First-principles data

## cubic perovskite AlO3Y (Pm-3m)
PBEsol results
hole effective mass mh* harmonically averaged over directions: 0.729 mₑ

## wurtzite AsGa, -0.75% biaxial strain in the (0001) plane
PET-OMAD-S (machine-learned potential) results
remark: without LO-TO splitting
highest optical phonon frequency at Γ: 259 cm^-1
measured: AsGa (P63mc): highest zone-centre phonon = 267 cm⁻¹ (nanostructure, Raman scattering at room temperature)

## La3AgAu2O6 (C2/m)
PBEsol results
remark: doubtful
hole effective mass mh* harmonically averaged over directions: 1.596 mₑ

## Zn5S4Se (I-4m2), +2.4% biaxial strain in the (001) plane
LDA results
theoretical minimum direct band gap: 1.506 eV

## trigonal SeTe3W2 (P-3m1), P-3m1 order with 20% unlike pairs
LDA results
remark: doubtful: it includes the strain energy of another functional's geometry
formation energy: -0.16 eV/atom

## orthorhombic As2FeGaK2 (Cmce)
PBE results
lattice parameter along the a axis: 11.72 Å
length of lattice vector b: 21.83 Å
cell length c: 5.698 Å

## CdZnSe2 (R3m), +4.5% biaxial strain in the (0001) plane, other dimensions held
HSE06@PBE results
theoretical VBM–CBM gap: 1.34 eV
measured: unstrained CdZnSe2 (alloy, F-43m): band gap = 2.1 eV (experimental value quoted from Adachi's 2009 compilation)

## tetragonal KO6RuSn2 (P4/mmm)
SCAN results
net magnetization: 0.50 μ_B/atom

## tetragonal Mg4O5Zn (I4/m)
MACE-MPA-0 (machine-learned potential) results
Voigt–Reuss–Hill shear modulus: 101.9 GPa
modulus of elasticity (Hill average): 250.3 GPa
elastic stiffness c11: 270.9 GPa
elastic stiffness c12: 87.31 GPa
elastic stiffness c13: 102.2 GPa
elastic stiffness c33: 258.1 GPa

## trigonal C6Si5Ti (P31m)
PET-OMat-S (machine-learned potential) results
mean atomic volume: 10.9 A^3/atom

## orthorhombic MnNiPdPt (Pmmm), at 16 GPa
PET-OMat-S (machine-learned potential) results
mean atomic volume: 12.5 A^3/atom

## rhombohedral S3SbTl3 (R3m), +2.25% uniaxial strain along [11-20]
GW (G0W0 from PBE) results
theoretical VBM–CBM gap: 1.72 eV
measured: unstrained S3SbTl3 (R3m): band gap = 1.78 eV (optical spectroscopy)